Simulation summary

compound, symmetry, observed, functional, remark, result
RhPt3Zn4, P4/mmm, -, SevenNet-0 (machine-learned potential), -, elastic modulus C44 50.93 GPa; νH 0.448
HfTiC2, R3m, -, MACE-MPA-0 (machine-learned potential), -, elastic modulus C44 198.3 GPa; νH 0.199
Hf2Pt2GaBi, I-42d, -, PET-MAD-S 1.6 (machine-learned potential), -, elastic modulus C44 55.97 GPa; νH 0.327; longitudinal wave speed cL in a polycrystal 3.857 km/s; transverse sound velocity vt of the polycrystalline aggregate 1.957 km/s; elastic-constant Debye temperature TD 236.8 K
CaRuNiSi2, I-4m2, -, MACE-MPA-0 (machine-learned potential), -, elastic modulus C44 61.00 GPa; νH 0.278; longitudinal wave speed cL in a polycrystal 5.930 km/s; transverse sound velocity vt of the polycrystalline aggregate 3.288 km/s; elastic-constant Debye temperature TD 430.2 K
Pr2Pt2In, P4/mbm, -, PET-OMat-S (machine-learned potential), -, elastic modulus C44 37.77 GPa; νH 0.349; longitudinal wave speed cL in a polycrystal 3.406 km/s; transverse sound velocity vt of the polycrystalline aggregate 1.640 km/s; elastic-constant Debye temperature TD 188.9 K
hexagonal cadmium(II) telluride, -, "CdTe (F-43m): Poisson's ratio 0.4, longitudinal speed of sound 3.08 km/s, Debye temperature 162.7 K (single crystal, from elastic constants); CdTe (zincblende, F-43m): transverse speed of sound 1.7 km/s (300 K)", LDA, -, elastic modulus C44 11.27 GPa; νH 0.365; longitudinal wave speed cL in a polycrystal 3.277 km/s; transverse sound velocity vt of the polycrystalline aggregate 1.510 km/s; elastic-constant Debye temperature TD 157.1 K
Ni4Co8Pd3Pt, P3m1, -, EAM (force field), -, elastic modulus C44 50.70 GPa; maximum phonon frequency at Γ (simulation cell) 295.2 cm^-1; formation energy referenced to the P3m1 phases of NiCo2Pd and NiCo2Pt 11.93 meV/atom; νH 0.355; longitudinal wave speed cL in a polycrystal 4.952 km/s; transverse sound velocity vt of the polycrystalline aggregate 2.349 km/s
BaIr4In6, I-42m, -, PET-MAD-S 1.6 (machine-learned potential), -, elastic modulus C44 52.06 GPa; νH 0.312; longitudinal wave speed cL in a polycrystal 3.911 km/s; transverse sound velocity vt of the polycrystalline aggregate 2.046 km/s; elastic-constant Debye temperature TD 240.9 K
YGeS, P4/nmm, -, PET-OMAD-S (machine-learned potential), -, elastic modulus C44 44.34 GPa; νH 0.234; longitudinal wave speed cL in a polycrystal 5.383 km/s; transverse sound velocity vt of the polycrystalline aggregate 3.172 km/s; elastic-constant Debye temperature TD 384.5 K
Pt4Ni4Ga, I4/mmm, -, r²SCAN, doubtful, elastic modulus C44 121.7 GPa; νH 0.323; longitudinal wave speed cL in a polycrystal 4.771 km/s; transverse sound velocity vt of the polycrystalline aggregate 2.439 km/s; elastic-constant Debye temperature TD 345.2 K
Mg3Zr4, P63/m, -, EAM (force field), -, elastic modulus C44 28.57 GPa; νH 0.347; longitudinal wave speed cL in a polycrystal 5.399 km/s; transverse sound velocity vt of the polycrystalline aggregate 2.615 km/s; elastic-constant Debye temperature TD 312.0 K
SrPdAgSi2, I-4m2, -, PET-OMat-S (machine-learned potential), -, elastic modulus C44 47.08 GPa; νH 0.284; longitudinal wave speed cL in a polycrystal 4.779 km/s; transverse sound velocity vt of the polycrystalline aggregate 2.624 km/s; elastic-constant Debye temperature TD 323.5 K
YNi6Ge6, P6/mmm, -, PET-OMat-S (machine-learned potential), -, elastic modulus C44 43.28 GPa; νH 0.325; longitudinal wave speed cL in a polycrystal 4.999 km/s; transverse sound velocity vt of the polycrystalline aggregate 2.547 km/s; elastic-constant Debye temperature TD 352.1 K
ZrW2CrMo2N6, P312, -, MACE-MPA-0 (machine-learned potential), -, elastic modulus C44 106.0 GPa; maximum phonon frequency at Γ (simulation cell) 609.8 cm^-1; νH 0.328; longitudinal wave speed cL in a polycrystal 6.744 km/s; transverse sound velocity vt of the polycrystalline aggregate 3.416 km/s; elastic-constant Debye temperature TD 526.2 K
Sc3Ir2Co, P-3m1, -, MACE-MPA-0 (machine-learned potential), -, elastic modulus C44 68.60 GPa; νH 0.302; longitudinal wave speed cL in a polycrystal 4.990 km/s; transverse sound velocity vt of the polycrystalline aggregate 2.657 km/s; elastic-constant Debye temperature TD 347.8 K
YVO4, I41/amd, "C44 48.3 GPa; YVO4 (I41/amd): Poisson's ratio 0.33 (single crystal, Nd-doped)", r²SCAN, -, elastic modulus C44 49.98 GPa; νH 0.332; longitudinal wave speed cL in a polycrystal 7.078 km/s; transverse sound velocity vt of the polycrystalline aggregate 3.551 km/s; elastic-constant Debye temperature TD 500.0 K
CaYPt4Sn2, P-6m2, -, PET-MAD-S 1.6 (machine-learned potential), -, elastic modulus C44 47.38 GPa; νH 0.306; longitudinal wave speed cL in a polycrystal 3.768 km/s; transverse sound velocity vt of the polycrystalline aggregate 1.990 km/s; elastic-constant Debye temperature TD 242.2 K
NiAuSn4, P4/mmm, -, PET-OMat-S (machine-learned potential), -, elastic modulus C44 8.16 GPa; νH 0.412; longitudinal wave speed cL in a polycrystal 3.137 km/s; transverse sound velocity vt of the polycrystalline aggregate 1.212 km/s; elastic-constant Debye temperature TD 142.8 K
Ni8Al, I4/mmm, -, EAM (force field), -, elastic modulus C44 126.2 GPa; νH 0.313; longitudinal wave speed cL in a polycrystal 5.759 km/s; transverse sound velocity vt of the polycrystalline aggregate 3.005 km/s; elastic-constant Debye temperature TD 450.8 K
CoNi4, R-3m, -, SevenNet-0 (machine-learned potential), -, elastic modulus C44 61.23 GPa; νH 0.342; longitudinal wave speed cL in a polycrystal 5.737 km/s; transverse sound velocity vt of the polycrystalline aggregate 2.814 km/s; elastic-constant Debye temperature TD 424.9 K
CaRuP, P4/nmm, -, PET-OMAD-S (machine-learned potential), -, elastic modulus C44 48.93 GPa; νH 0.211; longitudinal wave speed cL in a polycrystal 5.588 km/s; transverse sound velocity vt of the polycrystalline aggregate 3.382 km/s; elastic-constant Debye temperature TD 424.0 K
Zr2Zn2GaAl, P-6m2, -, PET-MAD-S 1.6 (machine-learned potential), -, elastic modulus C44 87.12 GPa; νH 0.221; longitudinal wave speed cL in a polycrystal 5.512 km/s; transverse sound velocity vt of the polycrystalline aggregate 3.299 km/s; elastic-constant Debye temperature TD 420.0 K
HfZr5N6, P-62m, -, PET-OMat-S (machine-learned potential), -, elastic modulus C44 104.7 GPa; maximum phonon frequency at Γ (simulation cell) 636.5 cm^-1; formation energy referenced to the P-62m phases of ZrN and HfN 16.21 meV/atom; νH 0.285; longitudinal wave speed cL in a polycrystal 6.803 km/s; transverse sound velocity vt of the polycrystalline aggregate 3.733 km/s
HfTiAsP, P-3m1, -, PET-MAD-S 1.6 (machine-learned potential), -, elastic modulus C44 122.0 GPa; νH 0.237; longitudinal wave speed cL in a polycrystal 5.504 km/s; transverse sound velocity vt of the polycrystalline aggregate 3.232 km/s; elastic-constant Debye temperature TD 411.0 K
Mg3La4Sc, P4/mmm, -, PET-OMat-S (machine-learned potential), -, elastic modulus C44 30.79 GPa; νH 0.290; longitudinal wave speed cL in a polycrystal 3.483 km/s; transverse sound velocity vt of the polycrystalline aggregate 1.895 km/s; elastic-constant Debye temperature TD 199.3 K
YInSe2, R-3m, -, GGA-PBEsol, -, elastic modulus C44 29.45 GPa; νH 0.251; longitudinal wave speed cL in a polycrystal 3.718 km/s; transverse sound velocity vt of the polycrystalline aggregate 2.143 km/s; elastic-constant Debye temperature TD 235.7 K
Nb2RuCo3, P63/mmc, -, PET-OMat-S (machine-learned potential), -, elastic modulus C44 69.74 GPa; νH 0.325; longitudinal wave speed cL in a polycrystal 5.901 km/s; transverse sound velocity vt of the polycrystalline aggregate 3.003 km/s; elastic-constant Debye temperature TD 422.1 K
HfZr2Zn3, P4/mmm, -, PET-OMat-S (machine-learned potential), -, elastic modulus C44 68.70 GPa; νH 0.337; longitudinal wave speed cL in a polycrystal 4.378 km/s; transverse sound velocity vt of the polycrystalline aggregate 2.174 km/s; elastic-constant Debye temperature TD 275.0 K
Hf2TaRu, P4/mmm, -, PET-MAD-S 1.6 (machine-learned potential), -, elastic modulus C44 97.06 GPa; νH 0.280; longitudinal wave speed cL in a polycrystal 4.173 km/s; transverse sound velocity vt of the polycrystalline aggregate 2.306 km/s; elastic-constant Debye temperature TD 289.7 K
CaCoMnGe2, I-4m2, -, PET-OMat-S (machine-learned potential), -, elastic modulus C44 49.59 GPa; νH 0.279; longitudinal wave speed cL in a polycrystal 5.007 km/s; transverse sound velocity vt of the polycrystalline aggregate 2.774 km/s; elastic-constant Debye temperature TD 357.4 K
Fe2CoPt3, P4/mmm, -, MACE-MPA-0 (machine-learned potential), -, elastic modulus C44 115.7 GPa; νH 0.308
Sr2AsAt, R-3m, -, r²SCAN, -, elastic modulus C44 16.64 GPa; νH 0.240; longitudinal wave speed cL in a polycrystal 3.199 km/s; transverse sound velocity vt of the polycrystalline aggregate 1.870 km/s; elastic-constant Debye temperature TD 184.4 K